Formula, Space group, System, measured, Functional, Remark, Result
ScSbSe₂Te, R3m, -, -, PBE+D3(BJ), -, average electron effective mass 0.54 m₀
TiBiFe₂O₆, R3, -, -, MACE-MPA-0 (machine-learned potential), not the ground state, B_0 124 GPa
willemite-II trisilicon tetranitride, -, uniaxially strained by +0.8% along [001], unstrained Si3N4 (amorphous): band gap 5.0 eV (stoichiometric), GFN1-xTB (tight binding), -, calculated VBM–CBM gap 4.6 eV
Ca₂ZrTiO₆, Pmm2, -, -, DFT-PBE, -, heat of formation -3.1 eV/atom
AgVOSe, Pmm2, -, -, HSEsol, -, maximum local spin moment 1.890 Bohr magnetons
Hf3VCN3, Amm2, on the lattice of Ti3VCN3, -, DFT-PBEsol, -, density of states N(E) averaged over approximately E_F ± 0.2 eV 0.339 states/eV per atom
Pb₄S₃Se, Imm2, -, -, PBE0@PBE, -, calculated VBM–CBM gap 2.0 eV
Hf₈C₃N₃, C2/m, +2% (001) biaxial strain, -, AM05, -, calculated VBM–CBM gap 0.0 eV
TiVC₂, R-3m, under +2.25% shear between [1-100] and [0001], -, LDA (VWN), -, calculated VBM–CBM gap 0.0 eV
cubic cesium triiodogermanate, Pm-3m, -, "CsGeI3 (R3m): volume 42.79 Å³/atom (293 K, diffraction)", DFT-PBE, -, average volume per atom 44 Å³/atom
Si4GeC3, Cm, "+1.5% uniaxial strain along [010], other dimensions held", -, DFT-PBE, -, mean nearest-neighbor separation 1.978 Å; d_min(Si–first shell) 1.909 Å; distance from Si to its farthest first-shell neighbor 2.127 Å
GdFe2Sb2, I4/mmm, -, -, DFT-PBE, -, "mass per unit volume 8.055 g/cm³; mean nearest-neighbor separation 2.754 Å; a-axis lattice constant 3.922 Å; c-axis length 13.74 Å; ⟨d_NN⟩ (Gd site, 8-fold coordination) 3.242 Å"
Hf₃SnO₈, P-4m2, -, -, RPBE, -, calculated VBM–CBM gap 2.8 eV
MoSTe, R3m, at 1 gigapascals, -, DFT (LDA), doubtful: the gap is so narrow that the bands may be inverted, average electron effective mass 0.56 m₀
demicheleite-(Cl) (BiSCl), Pnma, -1.5% biaxial strain in the (001) plane, -, PBE+D3(BJ), -, distance from S to its farthest first-shell neighbor 2.705 Å; out-of-plane strain normal to (001) 2.495 %
HfSeTe, -, sheet, -, DFT (LDA), doubtful: it includes the strain energy of another functional's geometry, heat of formation -1.0 eV/atom
Mg₆Eu₂YNi₉, P6/mmm, -, -, PBE+U, -, net magnetization 0.8 μB per atom
AlInO₃, R-3c, "under biaxial strain of +2% in the (0001) plane, other dimensions fixed", -, MACE-MPA-0 (machine-learned potential), -, energy difference ΔE with respect to the unstrained lattice 12.64 meV/atom; mean in-plane stress (negative in compression) 9.431 GPa
Ni₄GeSi₃, R3, "under biaxial strain of -3.6% in the (0001) plane, other dimensions fixed", -, DFT-r2SCAN, -, density of states N(E) averaged over approximately E_F ± 0.2 eV 0.295 states/eV per atom; energy difference ΔE with respect to the unstrained lattice 43.88 meV/atom; mean in-plane stress (negative in compression) -18.61 GPa
ScAlO3, R3, -1% biaxial strain in the (0001) plane, -, DFT (LDA), "doubtful: the k-points may have missed a band edge, or a crossing of bands", average electron effective mass 2.56 m₀
InGaO₃ II, -, -, "InGaO3 (β-Ga2O3 type, C2/m): band gap 3.3 eV (approximate)", PBE+D3, -, calculated lowest direct band-gap energy E_dir 1.531 eV
GaSc₆AlN₈, Pmm2, -, -, DFT-PBE, -, "mass per unit volume 4.516 g/cm³; mean nearest-neighbor separation 2.189 Å; a-axis lattice constant 3.135 Å; cell length b 4.496 Å; c-axis length 12.48 Å; ⟨d_NN⟩ (Ga site, 6-fold coordination) 2.202 Å"
YMn₂O₄, C2/c, +2% (001) biaxial strain, -, DFT-PBE, not the ground state, directionally averaged hole effective mass (harmonic mean) 1.828 m₀; maximum local spin moment 4.400 Bohr magnetons; energy difference ΔE with respect to the unstrained lattice 6.687 meV/atom; mean in-plane stress (negative in compression) 4.163 GPa
K2InGaCl6, Fm-3m, on the lattice of K2AuGaCl6, -, DFT-PBEsol, -, mean nearest-neighbor separation 2.623 Å
Ag3Zn2, R-3m, -, -, DFT-PBE, doubtful, density of states N(E) averaged over approximately E_F ± 0.2 eV 0.259 states/eV per atom
Zr₂TaNbS₄Se₄, -, "sheet, +0.75% in-plane biaxial strain", -, PET-OMat-S (machine-learned potential), -, energy difference ΔE with respect to the unstrained lattice 1.137 meV/atom; mean in-plane 2D stress (positive = tensile) 0.640 N/m
ZrTi₃Si₈, C222, +1.5% (001) biaxial strain, -, DFT-PBE, -, a-axis lattice constant 8.519 Å; cell length b 8.809 Å; c-axis length 4.859 Å; mass per unit volume 4.185 g/cm³; mean nearest-neighbor separation 2.584 Å; d_min(Ti–first shell) 2.575 Å
Y₂GaAlAs₄, Cm, -, -, DFT-PBEsol, -, heat of formation -0.5 eV/atom
FePtNi₄, P3m1, +0.5% (0001) biaxial strain, -, DFT-PBE, -, density of states N(E) averaged over approximately E_F ± 0.2 eV 1.403 states/eV per atom; electron spin polarization in an energy window around E_F -73.64 %; maximum local spin moment 2.579 Bohr magnetons
MoS2, -, "sheet, +2.4% biaxial strain in its plane", -, HSE06@PBE, -, calculated lowest direct band-gap energy E_dir 1.874 eV
Co₂Au₃In₃, P3m1, -, -, r2SCAN+rVV10, -, density of states N(E) averaged over approximately E_F ± 0.2 eV 0.506 states/eV per atom; electron spin polarization in an energy window around E_F -23.19 %; maximum local spin moment 2.047 Bohr magnetons
Au₈WSSe₆, P3m1, -, -, DFT-r2SCAN, -, density of states N(E) averaged over approximately E_F ± 0.4 eV 0.691 states/eV per atom